Calculated properties

| formula | symmetry | case | functional | volume per atom [Å3/atom] | experimental value |
|---|---|---|---|---|---|
| hcp magnesium metal | P63/mmc, No. 194 | -0.8% biaxial strain in the (11-20) plane | EAM (force field) | 22.5 | unstrained Mg (P63/mmc): volume 23.24 Å³/atom (diffraction) |
| TbMn2Fe | R-3m | - | PBE | 15.1 | - |